Computed values

Ag-Cu compound Ag7Cu in P4/mmm, biaxially strained by -2% in the (110) plane by DFT (r2SCAN) => strain perpendicular to the (110) plane 2.563 %
nickel palladium silicide NiPd5Si3 in I-4m2, uniaxially strained by -0.5% along [100] by HSEsol => computed bandgap 0.00 eV
C4S6 in P21/c by rVV10 => V/N 18.6 Å³/atom
barium nickel fluoride BaNiF6 in R-3m by DFT (r2SCAN) => directional harmonic mean hole mass ⟨1/mh*⟩⁻¹ 4.714 m_0
cesium rubidium gold antimonide CsRb2Au3Sb2 in R-3m by HSE12 => optical absorption threshold at 10 per micron 2.431 eV, power reflection coefficient at 589 nm 30.16 %, 589 nm refractive index 3.435, imaginary part of the refractive index at 589 nm 0.076, 193 nm refractive index 1.245, imaginary part of the refractive index at 193 nm 1.261
GeHfO8Si2 in P3, biaxially strained by -0.8% in the (0001) plane by DFT (r2SCAN) => computed bandgap 5.24 eV
Au3POSe3 in Cm by DFT (r2SCAN) => V/N 24.7 Å³/atom
CrF2O in C2/c by DFT (PBEsol) => maximum site-projected spin moment 1.952 μB
C4H4FN3O in P21/c, at 6 GPa by HSE06+D3 => a-axis length 3.379 Å, b lattice parameter 9.175 Å, unit cell dimension c 13.23 Å, volumetric mass density 2.150 g/cm^3, mean nearest-neighbour (NN) spacing 1.163 Å, minimum distance from C to its nearest neighbors 1.075 Å [expt.: C4H4FN3O (P21/c): a = 4.063 Å (single crystal, 150 K, single-crystal X-ray diffraction, on the paper's own axes)]
SrScS2 in R-3m by DFT (r2SCAN) => formation enthalpy -2.24 eV per atom
Cu-Ir compound CuIr7 in Fm-3m by r2SCAN-L => density of electronic states g(E) within roughly 0.4 eV on either side of the Fermi level 1.236 states/eV per atom
iron indium tin oxide FeIn2SnO6 in R-3, ferromagnetic order by DFT (r2SCAN) => V/N 12.4 Å³/atom
GaHf3MnSb2Zr2 in Amm2, ferromagnetic (100) planes stacked antiferromagnetically by MS1 => density of electronic states g(E) within roughly 0.4 eV on either side of the Fermi level 0.608 states/eV per atom, maximum site-projected spin moment 3.983 μB
Mn3SO8 in P2 by DFT (PBEsol) (remark: not the ground state) => density of electronic states g(E) within roughly 0.4 eV on either side of the Fermi level 0.406 states/eV per atom, spin polarization near the Fermi level -7.78 %, maximum site-projected spin moment 3.108 μB
tin platinum sulfide SnPtS4 in P3m1, ε_biax = -3% in the (0001) plane, all other strains zero by rev-vdW-DF2 => mean nearest-neighbour (NN) spacing 2.464 Å, minimum distance from Pt to its nearest neighbors 2.384 Å, largest Pt–ligand distance in the first coordination shell 2.390 Å
BeMg2Se2Te in P3m1 by DFT (r2SCAN) => θD from elastic constants 275.0 K